Computed values

formula & symmetry & system & theory & remark & result & lab value \\
\hline
monoclinic Y$_{2}$SrSe$_{2}$S$_{2}$ & P2/m & (1,1) superlattice & vdW-DF3-opt2 & doubtful: it includes the strain energy of another functional's geometry & E$_{f}$ -2.1 eV atom⁻¹ & - \\
TaCoIr & Pmmm & 1 + 1 superlattice & DFT-r2SCAN & - & volume 14 A^3/atom & - \\
orthorhombic HgO & - & - & mBEEF & - & 50th-percentile optical transition energy 5.638 eV & - \\
SnGeO4 & I-4m2 & - & LAK & - & hole eff. mass (directional harmonic avg.) 3.006 m_0 & - \\
cubic copper iron selenide Cu$_{3}$FeSe$_{4}$ & P-43m & - & DFT-PBEsol & - & volume 20 A^3/atom & - \\
SnAsSe$_{3}$ & - & 2D sheet, bilayer, one layer rotated by 180°, Se directly above Se & rev-vdW-DF2 & - & computed bandgap 0.0 eV & - \\
cubic Mo-Mg-Cd compound Mo$_{6}$MgCd & Pm-3 & (1,1) superlattice & DFT-r2SCAN & - & volume 16 A^3/atom & - \\
cubic Rh-In compound RhIn$_{2}$ & Fm-3m & - & DFT-HSE06 & - & mean density of states in a window of roughly ±0.4 eV centred on E$_{F}$ 0.415 states/eV per atom & - \\
D019 SnNi$_{3}$ & - & - & SCAN+rVV10 & - & computed bandgap 0.0 eV & band gap 0 eV (metallic, no gap) \\
trigonal chromium molybdenum phosphide CrMoP$_{2}$ & P-3m1 & (1,1) superlattice & r²SCAN-L & - & E$_{f}$ -0.5 eV atom⁻¹ & - \\
tetragonal GeP & I4mm & - & r²SCAN+rVV10 & - & computed bandgap 0.0 eV & GeP (C2/m): band gap 0.9 eV \\
tetragonal copper nickel oxide CuNiO$_{2}$ & P-4m2 & (2,2) superlattice & DFT-PBEsol & - & mean density of states in a window of roughly ±0.4 eV centred on E$_{F}$ 0.574 states/eV per atom; G$_{Hill}$ 33.78 GPa; Hill-averaged Young's modulus 95.55 GPa; Poisson's ratio (Hill) 0.414 & - \\